1. monoclinic zirconium dioxide (space group P2_1/c, no. 14): r2SCAN+U mean atomic volume 12 Å³/atom; vs measured: volume = 11.73 Å³/atom (298 K, diffraction)